Simulation summary

FePtNi6 (space group P4/mmm), +1.12% shear strain between [100] and [001] by DFT-PBEsol -> mean nearest-neighbour (NN) spacing 2.458 Å, shortest Ni–neighbor distance in the first coordination shell 2.439 Å, maximum distance from Ni to its first-shell neighbors 2.578 Å
MgO₆Sn₂Zn (space group R3, #146), +2% biaxial strain in the (0001) plane, other dimensions held by DFT-PBEsol -> mean nearest-neighbour (NN) spacing 2.062 Å, shortest Zn–neighbor distance in the first coordination shell 2.057 Å, maximum distance from Zn to its first-shell neighbors 2.057 Å
C₂NbSi (space group R3m, #160), +4.5% shear strain between [1-100] and [11-20] by DFT-PBE -> mean nearest-neighbour (NN) spacing 1.957 Å, shortest Si–neighbor distance in the first coordination shell 1.912 Å, maximum distance from Si to its first-shell neighbors 1.957 Å
AlAs₃Ga₂ (space group P3m1, #156) by DFT-PBEsol -> mean nearest-neighbour (NN) spacing 2.453 Å, length of lattice vector a 4.012 Å, unit-cell parameter c 9.806 Å, mean distance between the arsenic site and the 4 closest atoms 2.455 Å
Ge₂PbSi (space group P4̄m2, #115), +4.5% shear strain between [100] and [001] by DFT-PBEsol -> mean nearest-neighbour (NN) spacing 2.498 Å, shortest Ge–neighbor distance in the first coordination shell 2.438 Å, maximum distance from Ge to its first-shell neighbors 2.698 Å
SeSn, ultrathin sheet, +1.5% biaxial strain in its plane by DFT-PBE -> mean nearest-neighbour (NN) spacing 2.718 Å, thickness t measured between outermost atomic centres 2.743 Å, shortest Sn–neighbor distance in the first coordination shell 2.718 Å, maximum distance from Sn to its first-shell neighbors 3.334 Å
Pb₂Se₃Sn (space group P3̄m1, #164), on the lattice of Pb2SnS3 by DFT-PBEsol -> mean nearest-neighbour (NN) spacing 2.911 Å, mean distance between the selenium site and the 6 closest atoms 2.923 Å
AsSbNP (space group P3m1), on the lattice of InSbNP by PBE+D3(BJ) -> mean nearest-neighbour (NN) spacing 2.331 Å, mean distance between the arsenic site and the 3 closest atoms 2.096 Å
As₂CoLi₂Mn (space group P4̄m2, #115), +1.6% uniaxial strain along [100], other dimensions held by DFT-PBE (remark: doubtful) -> mean nearest-neighbour (NN) spacing 2.496 Å, shortest Li–neighbor distance in the first coordination shell 2.697 Å, maximum distance from Li to its first-shell neighbors 2.852 Å
ReS₈Ti₃ (space group P6̄m2, #187), on the lattice of Mo3ReS8 by PBE+D3(BJ) -> mean nearest-neighbour (NN) spacing 2.386 Å, mean distance between the titanium site and the 6 closest atoms 2.388 Å
AlIn₅N₆ (space group R3, #146), -3.6% biaxial strain in the (0001) plane, other dimensions held by DFT-PBE -> mean nearest-neighbour (NN) spacing 2.015 Å, shortest N–neighbor distance in the first coordination shell 1.886 Å, maximum distance from N to its first-shell neighbors 2.132 Å
SnCl4 (space group P2/c) by PBE+D3(BJ) (remark: doubtful) -> mean nearest-neighbour (NN) spacing 2.414 Å
CoIrRu (space group P3m1, #156), +2% uniaxial strain along [11-20], other dimensions held by DFT-PBEsol -> mean nearest-neighbour (NN) spacing 2.556 Å, shortest Ru–neighbor distance in the first coordination shell 2.539 Å, maximum distance from Ru to its first-shell neighbors 2.695 Å
B₄C₄CuLi₃ (space group P2/m, #10), +3% uniaxial strain along [001], other dimensions held by DFT-PBE -> mean nearest-neighbour (NN) spacing 1.812 Å, shortest B–neighbor distance in the first coordination shell 1.588 Å, maximum distance from B to its first-shell neighbors 1.601 Å
MoS₄Ti (space group P6̄m2, #187), -1.5% uniaxial strain along [1-100], other dimensions held by rev-vdW-DF2 -> mean nearest-neighbour (NN) spacing 2.409 Å, shortest S–neighbor distance in the first coordination shell 2.406 Å, maximum distance from S to its first-shell neighbors 2.422 Å
Co₃IrRh₂ (space group Cm, #8), +4.5% shear strain between [010] and [001] by DFT-PBEsol -> mean nearest-neighbour (NN) spacing 2.499 Å, shortest Ir–neighbor distance in the first coordination shell 2.503 Å, maximum distance from Ir to its first-shell neighbors 2.679 Å
GeS₂Sn (space group Pmn2₁, #31), +3.6% shear strain between [001] and [100] by rev-vdW-DF2 -> mean nearest-neighbour (NN) spacing 2.553 Å, shortest Sn–neighbor distance in the first coordination shell 2.655 Å, maximum distance from Sn to its first-shell neighbors 2.673 Å
HfZrTi2O8 (space group C222), +3% uniaxial strain along [010], other dimensions held by DFT-r2SCAN -> mean nearest-neighbour (NN) spacing 2.003 Å, shortest Hf–neighbor distance in the first coordination shell 2.027 Å, maximum distance from Hf to its first-shell neighbors 2.176 Å
Mg₃MnO₄ (space group C2/m, #12), +1.5% uniaxial strain along [001], other dimensions held by DFT-PBEsol -> mean nearest-neighbour (NN) spacing 2.120 Å, shortest Mg–neighbor distance in the first coordination shell 2.097 Å, maximum distance from Mg to its first-shell neighbors 2.153 Å
O₂PbZn (space group P4mm, #99), on the lattice of SnZnO2 by rev-vdW-DF2 -> mean nearest-neighbour (NN) spacing 2.078 Å, mean distance between the lead site and the 4 closest atoms 2.326 Å
MoS₃SeTi (space group P3m1, #156), +1.5% biaxial strain in the (0001) plane, other dimensions held by rev-vdW-DF2 -> mean nearest-neighbour (NN) spacing 2.455 Å, shortest Mo–neighbor distance in the first coordination shell 2.433 Å, maximum distance from Mo to its first-shell neighbors 2.554 Å
TiGeSi (space group C2/c), +1.5% uniaxial strain along [100], other dimensions held by DFT-PBE -> mean nearest-neighbour (NN) spacing 2.598 Å, shortest Si–neighbor distance in the first coordination shell 2.591 Å, maximum distance from Si to its first-shell neighbors 2.877 Å
GaInSe₂, ultrathin sheet, +3.2% uniaxial strain along a shortest lattice vector, other dimensions held by DFT-PBE -> mean nearest-neighbour (NN) spacing 2.595 Å, thickness t measured between outermost atomic centres 5.065 Å, shortest Se–neighbor distance in the first coordination shell 2.542 Å, maximum distance from Se to its first-shell neighbors 2.660 Å
BaNb₂O₆Pb (space group P4/mmm, #123), on the lattice of BaPbTi2O6 by DFT-PBEsol -> mean nearest-neighbour (NN) spacing 2.134 Å, mean distance between the niobium site and the 6 closest atoms 1.972 Å
Pt₃Se₁₀Ti₂ (space group P3̄m1, #164), +2.4% biaxial strain in the (0001) plane, other dimensions held by PBE+D3(BJ) -> mean nearest-neighbour (NN) spacing 2.558 Å, shortest Se–neighbor distance in the first coordination shell 2.523 Å, maximum distance from Se to its first-shell neighbors 2.619 Å
Hf₂S₆Zr (space group P3̄m1, #164), -2.25% biaxial strain in the (0001) plane, other dimensions held by PBE+D3(BJ) -> mean nearest-neighbour (NN) spacing 2.525 Å, shortest Hf–neighbor distance in the first coordination shell 2.520 Å, maximum distance from Hf to its first-shell neighbors 2.520 Å
columbite-type O₂Sn by DFT (LDA) (remark: doubtful) -> mean nearest-neighbour (NN) spacing 2.026 Å, unit-cell parameter c 5.216 Å; vs experiment: a = 4.714, b = 5.727, c = 5.214 Å (powder, X-ray diffraction, on the paper's own axes)
AsGa (space group R3̄m, #166), on the lattice of GaP by DFT-r2SCAN -> mean nearest-neighbour (NN) spacing 2.356 Å, mean distance between the arsenic site and the 4 closest atoms 2.365 Å
CdHg2Te3 (space group C2), +1.5% uniaxial strain along [100], other dimensions held by DFT-PBEsol -> mean nearest-neighbour (NN) spacing 2.750 Å, shortest Cd–neighbor distance in the first coordination shell 2.810 Å, maximum distance from Cd to its first-shell neighbors 2.923 Å
CaCdLi₄Sn₂ (space group R3̄m, #166), on the lattice of Li4CaCdGe2 by DFT-PBE -> mean nearest-neighbour (NN) spacing 2.761 Å, mean distance between the tin site and the 14 closest atoms 3.057 Å
GdGa2AlO6 (space group Cm), on the lattice of InGa2AlO6 by DFT-PBEsol -> mean nearest-neighbour (NN) spacing 1.845 Å, mean distance between the gadolinium site and the 6 closest atoms 2.229 Å
Ga₂N₄ScY (space group R3̄m, #166), on the lattice of YScIn2N4 by DFT-PBEsol -> mean nearest-neighbour (NN) spacing 2.311 Å, mean distance between the gallium site and the 6 closest atoms 2.293 Å